Computed values

crystal & space group & system & method & remark & result & expt. \\
\hline
TiZrGe2 & Cmmm, no. 65 & at 5 GPa & r2SCAN meta-GGA & doubtful & avg. Fermi velocity vF 3.871 10⁵ m/s & - \\
MnTe & P63/mmc, no. 194 & - & DFT (PBEsol) & - & avg. Fermi velocity vF 3.128 10⁵ m/s; Voigt–Reuss–Hill shear modulus 27.90 GPa; VRH Young's modulus 67.40 GPa; maximum local spin moment 3.575 μ_B; longitudinal acoustic velocity (polycrystalline average) 3.248 km s⁻¹; polycrystalline transverse sound velocity 1.972 km s⁻¹ & ordered moment = 4.62 μB (for Mn, at 2 K, by neutron diffraction, on a single crystal); MnTe (F-43m): Young's modulus = 34 GPa (film, nanoindentation on the); MnTe (hexagonal, P63/mmc): longitudinal speed of sound = 3.42 km/s (82 K, in 40 kOe magnetic field), transverse speed of sound = 1.73 km/s (321 K, in 40 kOe magnetic field) \\